Calculated properties

rhombohedral PbSnSSe (space group R3m) | PET-OMAD-S (machine-learned potential) (remark: without LO-TO splitting) | top zone-centre optical mode: 183 cm^-1
cubic GaP | PET-MAD-S 1.6 (machine-learned potential) | average κ_L at 300 K: 95.46 W/(m·K) | mean phonon thermal conductivity κ_ph at 300 K, excluding phonon-isotope scattering: 104.7 W/(m·K); vs lab value: thermal conductivity = 0.77 W/(cm K), or 77 W/(m K) (cubic, 300 K)
tetragonal TiIn2 (space group P4/mmm) | GGA-PBE | magnetization M: 0.21 μ_B/atom
hcp Mg (space group P63/mmc), at 1 GPa | LAK | volume per atom: 21.8 Å^3/atom; vs lab value: Mg (P63/mmc) at ambient pressure: volume = 23.24 Å³/atom (diffraction)